DFT results

r²SCAN+rVV10 run on W3ReS8 (space group P-6m2) (remark: doubtful: it includes the strain energy of another functional's geometry) finished: formation energy = -0.81 eV/atom
PBEsol run on InAlN2 (space group Cm), +3% uniaxial strain along [100] finished: calculated band gap = 1.26 eV; vs measured: Al0.5In0.5N (alloy, wurtzite, P63mc): optical gap 2.56 eV (film, sputtered on sapphire, degenerate n-type 10^20-10^21 cm-3, Burstein-Moss shifted)
vdW-DF-cx run on rhombohedral Nb₂Ta₂TiN₅ (space group R3̄m) finished: formation energy = -1.52 eV/atom
PBEsol run on monoclinic Ru₅Mo (space group Cm) finished: density of states within about 0.2 eV of the Fermi level = 0.841 states/eV per atom
PBEsol run on hexagonal Ru₂Ta₄C₃N₃ (space group P6̄2m), on the lattice of Ta4Nb2C3N3 finished: mean distance to the nearest neighbour = 2.208 Å, mean distance from the Ru site to its 6 nearest neighbours = 2.292 Å
r²SCAN+rVV10 run on cubic CdCsCl₃ finished: volume = 28.6 Å³/atom; vs measured: volume 28.12 Å³/atom (diffraction)
PBE run on B2 NiSi (space group Pm-3m) finished: formation energy = -0.28 eV/atom; vs measured: NiSi (Pnma): formation enthalpy -0.466 eV/atom (298 K)
PBEsol run on hexagonal SnIn (space group P6₃/mmc), +0.5% biaxial strain in the (11-20) plane finished: volume = 28.2 Å³/atom
PBE run on rhombohedral MoTiLiNaO₆ (space group R3) (remark: doubtful: it includes the strain energy of another functional's geometry) finished: formation energy = -2.31 eV/atom
PBE+D3(BJ) run on trigonal TaWS₄ (space group P3̄m1) finished: density = 7.532 g/cm³, mean distance to the nearest neighbour = 2.436 Å, lattice constant a = 3.228 Å, lattice constant c = 24.09 Å, mean distance from the Ta site to its 6 nearest neighbours = 2.450 Å
HSE06@PBE run on CdZnTe2 (space group Pmn21) finished: calculated band gap = 1.61 eV
PBE run on orthorhombic TaVSiGe (space group Pmmm) finished: density = 9.116 g/cm³, mean distance to the nearest neighbour = 2.550 Å, lattice constant a = 3.413 Å, lattice constant b = 4.600 Å, lattice constant c = 7.719 Å, mean distance from the V site to its 4 nearest neighbours = 2.523 Å